compound & space group & system & functional & remark & result & measured \\
\hline
tetragonal Mn4ThY3Si4 & P4mm & - & r2SCAN+DMFT at 600 K with a fixed double counting, paramagnetic, with an assumed rate for phonons & - & DMFT resistivity at 600 K 188 μΩ cm; Seebeck coefficient S at T = 600 K from dynamical mean-field theory -2.2 μV K⁻¹ & - \\
(1 0 0) tetragonal Zr3Y2Si4 surface & P41212 & - & r2SCAN meta-GGA & - & work function 3.7 eV & - \\
cubic Zn4SeS3 & P-43m & - & HSE06 hybrid DFT & - & theoretical lowest direct bandgap 3.08 eV & - \\
(1 1 1) orthorhombic cadmium stannate surface & - & - & r2SCAN meta-GGA & - & surface energy 1.1 J/m2 & - \\
tetragonal Sn2Mg2Ba & P4/nmm & - & r2SCAN meta-GGA & - & enthalpy of formation -0.6 eV atom⁻¹ & - \\
MgHgO2 & R-3m & - & r2SCAN meta-GGA & - & largest eigenvalue of κ_lat (r2SCAN, phonon BTE, T = 300 K) 29.11 W m-1 K-1 & - \\
PbCuF6 & P-1 & - & Boltzmann equation in the hybrid HSE06 & without scattering by spins & lattice thermal conductivity anisotropy κ_max/κ_min at 300 K (HSE06) 2.32; phonon thermal conductivity κph at 300 K in the direction of poorest heat conduction, calculated with HSE06 1.51 W m-1 K-1; HSE06-BTE ⟨κl⟩ at 300 K 2.57 W m-1 K-1 & - \\
orthorhombic MgCu2SiSe4 & Pmn21 & - & r2SCAN meta-GGA & - & enthalpy of formation -0.6 eV atom⁻¹ & - \\
tetragonal Ga2Fe6B & P4/mmm & - & r2SCAN meta-GGA & - & maximum magnetic moment on an individual atom 2.75 μ_B; μ_0M_s 1.56 T; abs((N_↑ − N_↓)/(N_↑ + N_↓)) at EF 41 %; ferromagnetic stabilization energy relative to the lowest competing magnetic order 50.6 meV per magnetic atom & - \\
monoclinic MoSn2O6 & P21/c & - & HSE06 hybrid DFT & - & theoretical energy gap 1.9 eV & - \\
tetragonal Zn2TeS & I-42d & temperature: 300 & r2SCAN meta-GGA & - & largest eigenvalue of κ_lat (r2SCAN, phonon BTE, T = 300 K) 14.60 W m-1 K-1; isotropic average of the lattice thermal conductivity tensor at 300 K without isotopic disorder (phonon Boltzmann equation, r2SCAN meta-GGA) 15.27 W m-1 K-1; relative weight of four-phonon processes in the scattering of heat-conducting phonons at 300 K (r2SCAN Boltzmann transport) 18.8 %; thermal-conductivity-weighted median phonon mean free path at 300 K from r2SCAN BTE calculations 221.3 nm; lattice thermal conductivity κa at 300 K from r2SCAN BTE calculations 14.18 W m-1 K-1; lattice thermal cond. κ_latt ∥ b (T = 300 K, r2SCAN, Boltzmann eq.) 14.18 W m-1 K-1 & - \\
BaAl4O7 & C2/c & - & r2SCAN meta-GGA & - & density 3.58 g cm⁻³; decomposition energy ΔEd (compound minus competing phases) 17 meV atom⁻¹; atomization energy per atom 6.33 eV atom⁻¹ & - \\
orthorhombic bismuth metasilicate & Cmc21 & - & r2SCANh & - & cell volume per atom 14 A^3/atom & - \\
orthorhombic MgB4 (magnesium tetraboride) & Pnma & - & r2SCAN+rVV10, at 300 K with vibrations & - & r2SCAN volume at 300 K including vibrational effects 8.99 A^3/atom & volume = 9.04 Å³/atom (diffraction) \\
(01-12) rhombohedral Tb2SeS surface & R3m & - & r2SCAN meta-GGA & - & surface energy 0.9 J/m2 & - \\
dolomite (calcium magnesium carbonate) & - & - & HSE06 hybrid DFT & - & enthalpy of formation -2.2 eV atom⁻¹ & formation enthalpy = -2326.3 kJ/mol (298.15 K) \\